Computed values

DFT (r2SCAN) gives caesium hexafluorosilicate (Fm-3m) a volume per atom of 19.5 A^3/atom. As measured, it has a volume of 19.52 Å³/atom (diffraction). SevenNet-0 (machine-learned potential) gives Mn5Pt2Pd3 (P2/m) (+1.2% biaxial strain in the (010) plane) a volume per atom of 15.3 A^3/atom. PET-OMat-S (machine-learned potential) predicts that VNbTa2O10 (Pm) (-1.6% biaxial strain in the (001) plane) has a volume per atom of 13.7 A^3/atom. PBE+U predicts that Pd8EuErB2 (P6/mmm) has a volume per atom of 16.4 A^3/atom. DFT (LDA) gives 1T-platinum diselenide a volume per atom of 19.8 A^3/atom. When PtSe2 (P-3m1) is measured, the volume is 20.18 Å³/atom (diffraction). PBE+D3(BJ) gives Mo2SSe2Te (Cm) (at 1 GPa) a volume per atom of 19.8 A^3/atom. PET-OMat-S (machine-learned potential) predicts that Ti4CN3 (C2/m) (+0.8% uniaxial strain along [100]) has a volume per atom of 9.8 A^3/atom. DFT (PBE) gives SnGe3O8 (Pmmm) a volume per atom of 10.5 A^3/atom.